formula; symmetry; case; functional; remark; result; lab value
CSi₅N₈; I4̄; -0.5% [001] uniaxial strain; PBEsol; doubtful; hole effective mass mh* harmonically averaged over directions 1.415 m_e; -
CoPdNi; P-3m1; -; LDA (VWN); -; magnetic moment per atom 0.89 Bohr magnetons per atom; -
Sn₄PbSTe₄; R3m; -; PBE; doubtful: the gap is so narrow that the bands may be inverted; electron effective mass m* 0.16 m_e; -
wurtzite GaP; P6₃mc; biaxially strained by +0.75% in the (0001) plane; PBE+D3; -; "energy difference ΔE with respect to the unstrained lattice 1.397 meV atom⁻¹; mean in-plane normal stress in the tension-positive convention 1.409 GPa"; -
GeSc₂Se₂Te₂; Imm2; -; PBE; -; "length of lattice vector a 5.702 Å; unit-cell parameter b 5.786 Å; length of lattice vector c 11.35 Å; mass per unit volume 5.104 g/cm³; avg. NN distance rNN 2.729 Å; shortest Se–X distance (X in the first shell) 2.663 Å"; -
GeBi₂Se₂Te₂; R3̄m; -; SevenNet-l3i5 (machine-learned potential); "doubtful: it relaxed to a cell whose proportions differ from the given one's by over 8%; without LO-TO splitting"; ω_max(Γ) 163 1/cm; -
manganese sulfide (MnS); Cmc2₁; -1% [001] uniaxial strain; PBEsol; -; "largest atomic spin magnetic moment 3.874 μ_B; energy difference ΔE with respect to the unstrained lattice 0.365 meV atom⁻¹; σ (uniaxial, tension positive) -0.562 GPa"; unstrained MnS (Fm-3m): ordered moment = 4.54 μB (for Mn, at 4.2 K, by neutron diffraction)
copper oxide (Cu₂O); Pn3̄m; +1.5% [001] uniaxial strain; rigid-ion Morse (force field); -; mean atomic volume 13.0 Å^3/atom; unstrained Cu2O (Pn-3m): volume = 12.97 Å³/atom (diffraction)
rock-salt GaN; Fm-3m; -; PBEsol; -; "Voigt–Reuss–Hill shear modulus 153.5 GPa; VRH Young's modulus 377.2 GPa; E − EWZ 437.2 meV atom⁻¹; νH 0.229; longitudinal sound velocity vl (polycrystalline) 7.686 km s⁻¹"; "GaN (P63mc): shear modulus = 123 GPa (isotropic average of measured elastic constants), Young's modulus = 294 GPa; GaN (wurtzite, P63mc): Poisson's ratio = 0.23, longitudinal speed of sound = 8 km/s"
nickel nitride (Ni₄N); Pm3̄m; -; PBE; -; mean atomic volume 10.4 Å^3/atom; -
chromium titanium silicide (Cr₃TiSi₄); R3; with the lattice vectors of Cr₃MnSi₄; PBEsol; -; average DOS within approximately ±0.2 eV of the Fermi level 0.667 states/eV per atom; -
wurtzite ZnTe; -; -; r2SCAN; -; mean atomic volume 28.3 Å^3/atom; volume = 27.59 Å³/atom (diffraction)